Simulation summary

We ran rMS-RPBEl on beta-MnO2 in P42/mnm and found that its average DOS within approximately ±0.4 eV of the Fermi level is 0.060 states/eV per atom and its maximum site-projected spin moment is 2.634 μB. Experiment gives MnO2 (P42/mnm) an ordered moment of 2.34 μB (rutile, for Mn, neutron scattering).

When a neutral V vacancy in VRuFePt in Pmmm (32-atom cell) is calculated with r²SCAN+rVV10 (remark: doubtful), the average DOS within approximately ±0.4 eV of the Fermi level is 0.792 states/eV per atom, the near-EF spin polarization is -38.35 %, the total spin magnetic moment of the cell is 23.33 μB and the maximum site-projected spin moment is 3.231 μB.

When the (0001) surface of Mg4IrCu2 in R-3m (7.0 Å film) is calculated with r²SCAN+SOC, the surface energy is 0.91 J/m².

We ran DFT-LDA on a (1 0 1)-oriented surface of tetragonal ScSnTe in P4/nmm (11.1 Å film) and found that its work function is 4.89 eV.

We ran HSE06 hybrid DFT on a (1 0 0)-oriented surface of tetragonal YGeS in I4/mmm (7.5 Å film) (remark: doubtful: it includes the strain energy of another functional's geometry) and found that its surface energy is 1.03 J/m².

When orthorhombic La12Sc6CoPt11 in Amm2 is calculated with r2SCAN meta-GGA, the a is 12.56 Å, the lattice constant b is 10.93 Å and the c-axis length is 10.79 Å.

When Se on the S site (SeS) (4-fold site) in trigonal Nb6SnS8 in P-3 (1 in 24) is calculated with GFN1-xTB (tight binding), the average DOS within approximately ±0.4 eV of the Fermi level is 0.835 states/eV per atom.

We ran r²SCAN+D3(BJ) on neutral interstitial W (W_i) in monoclinic TaW3S7Se in Cm (24-atom cell) (remark: doubtful: the average over energy may be far from the value at the Fermi level itself, and can even change the other way) and found that its average DOS within approximately ±0.4 eV of the Fermi level is 0.168 states/eV per atom.